Calculations on tetragonal K2Ca2SbBi (space group No. 99) with HSE06 yield a calculated minimum direct energy gap of 1.851 eV, a Hill-averaged shear modulus GH of 9.73 GPa, an E_Hill of 24.87 GPa, a single-crystal elastic constant C11 of 38.56 GPa, a single-crystal elastic constant C12 of 3.41 GPa and a single-crystal elastic constant C13 of 13.36 GPa.
Calculations on tetragonal Er2ScInO (erbium scandium indium oxide) (space group No. 123) with r²SCAN yield a density of states within about 0.2 eV of the Fermi energy of 1.051 states/eV per atom, a DOS spin polarization near EF of -51.91 % and a maximum local spin moment of 2.651 Bohr magnetons.
With PBEsol, we obtain for rhombohedral AlB4N5 (space group No. 160) (at 10 GPa) (remark: without LO-TO splitting) a highest phonon wavenumber at q = 0 (without LO–TO splitting) of 1277 cm-1.
With HSE06, we obtain for rhombohedral YGaO3 (yttrium gallium oxide) (space group No. 167) an E_f of -2.8 eV/atom.
With HSE06, we obtain for In2S2Se (space group Cc) a calculated VBM–CBM gap of 2.1 eV.
With optPBE-vdW, we obtain for orthorhombic In3AlSbAs3 (space group No. 38) a min. optical phonon freq. at Γ (imag. as negative) of 38.42 cm-1.
With PBEsol, we obtain for tetragonal Sc2GaAlN4 (scandium gallium aluminum nitride) (space group No. 123) (+1.2% biaxial strain in the (001) plane) a cell volume per atom of 10 Å3/atom.
With PBEsol, we obtain for monoclinic Sr2As2O2S3 (space group No. 12) a min. optical phonon freq. at Γ (imag. as negative) of -124.5 cm-1, an orientationally averaged electronic relative permittivity εr,∞ of 9.733 and a polarization-averaged long-wavelength refractive index of 3.120.
With PBEsol, we obtain for monoclinic Na3AgAu2F6 (sodium silver gold fluoride) (space group No. 12) a Hill-averaged shear modulus GH of 11.70 GPa, an E_Hill of 32.10 GPa, a highest zone-center phonon frequency of the computed cell of 502.3 cm-1, an excess enthalpy over a mechanical mixture of C2/m NaAgF2 and C2/m NaAuF2 of -10.64 meV per atom, a ν (Hill average) of 0.372 and an isotropic aggregate VP of 3.004 km s⁻¹.
With r²SCAN, we obtain for tetragonal MgCdS2 (magnesium cadmium sulfide) (space group No. 115) (-2.4% biaxial strain in the (001) plane) a relative change in the (001) interplanar spacing of 3.425 %.
With M06-SX, we obtain for rhombohedral Ca2BN2H (space group No. 166) a calculated minimum direct energy gap of 4.537 eV.
Calculations on rhombohedral FrFeF6 (francium iron fluoride) (space group No. 166) with PBEsol+SOC yield a net spin moment of 0.4 μB/atom.
With PBEsol, we obtain for orthorhombic Ta-Ag-Au compound Ta6Ag3Au (space group No. 38) a cell volume per atom of 17 Å3/atom.
With WC, we obtain for hexagonal Sc-Cu-Sn compound ScCuSn (space group No. 186) (remark: doubtful: it includes the strain energy of another functional's geometry) an E_f of -0.6 eV/atom.
With PBEsol, we obtain for rhombohedral molybdenum(III) fluoride (space group No. 167) (remark: not the ground state) a net spin moment of 0.8 μB/atom.
Calculations on MgZnO2 (space group P3m1) with WC (remark: doubtful: it includes the strain energy of another functional's geometry) yield an energy difference ΔE with respect to the P-6m2 phase of 16.00 meV per atom.
With evGW@r2SCAN, we obtain for monoclinic InGaSTe2 (space group No. 9) (-1% biaxial strain in the (001) plane) a calculated VBM–CBM gap of 2.5 eV.
With GFN1-xTB (tight binding), we obtain for tetragonal Cu2CdCl4 (copper cadmium chloride) (space group No. 111) a single-crystal elastic constant C33 of 33.50 GPa, a single-crystal elastic constant C44 of 8.82 GPa, a ν (Hill average) of 0.363, an isotropic aggregate VP of 2.796 km s⁻¹, an isotropic aggregate VS of 1.296 km s⁻¹ and a Debye temperature derived from elastic moduli of 150.8 K.
With PBEsol, we obtain for rutile GeO2 (space group P42/mnm) (+1.5% shear strain between [001] and [110]) a min. optical phonon freq. at Γ (imag. as negative) of 148.8 cm-1, an orientationally averaged electronic relative permittivity εr,∞ of 4.466 and a polarization-averaged long-wavelength refractive index of 2.113. As measured, unstrained GeO2 (P42/mnm) has an electronic permittivity of 4.1 (in the basal plane). As measured, unstrained GeO2 (tetragonal, rutile, P42/mnm) has a refractive index of 2.05.
With PET-OMat-S (machine-learned potential), we obtain for tetragonal Ta-Nb-Pt-Al compound TaNbPt4Al6 (space group No. 139) a Hill-averaged shear modulus GH of 48.02 GPa, an E_Hill of 128.8 GPa, a single-crystal elastic constant C11 of 195.6 GPa, a single-crystal elastic constant C12 of 125.0 GPa, a single-crystal elastic constant C13 of 122.9 GPa and a single-crystal elastic constant C33 of 132.2 GPa.
With PBEsol, we obtain for CsSr2SbO (space group P4/mmm) a K0 of 40 GPa.
With PET-OMat-S (machine-learned potential), we obtain for rhombohedral Na4ZnAs2 (sodium zinc arsenide) (space group No. 166) a cell volume per atom of 27 Å3/atom.
Calculations on monoclinic BiSbS2O6F2 (space group No. 6) with LDA (remark: doubtful) yield a hole eff. mass (directional harmonic avg.) of 2.787 m0.
With HSE06, we obtain for monoclinic Ag2SiS3 (space group No. 9) (-2% uniaxial strain along [010]) a cell volume per atom of 21 Å3/atom.
Calculations on trigonal VTaCSe2 (space group No. 156) with LDA yield a cell volume per atom of 15 Å3/atom.
Calculations on TiSe2I2 (space group C2/m) (on the lattice of ZrSe2I2) with HSE06+D3 (remark: without LO-TO splitting) yield a highest phonon wavenumber at q = 0 (without LO–TO splitting) of 351 cm-1.
Calculations on HfCo2Ga (space group Fm-3m) (-1% uniaxial strain along [111]) with r²SCAN yield a min. optical phonon freq. at Γ (imag. as negative) of 189.8 cm-1.
With r²SCAN, we obtain for orthorhombic BaSrCaFeO5 (space group No. 44) (at 2 GPa) a density of states within about 0.2 eV of the Fermi energy of 0.287 states/eV per atom, a DOS spin polarization near EF of 99.71 % and a maximum local spin moment of 3.345 Bohr magnetons.
With PBEsol, we obtain for trigonal Zn8SSe7 (space group No. 156) a calculated minimum direct energy gap of 1.298 eV.
Calculations on cubic YGe3 (yttrium germanide) (space group No. 221) with PET-OMAD-S (machine-learned potential) yield a min. optical phonon freq. at Γ (imag. as negative) of 36.79 cm-1.
Calculations on trigonal B3GaSb4 (space group No. 156) with r2SCAN+D4 yield a density of states within about 0.2 eV of the Fermi energy of 0.118 states/eV per atom.
Calculations on orthorhombic PtCoGeSi (space group No. 31) with HSEsol+SOC yield a calculated VBM–CBM gap of 0.0 eV.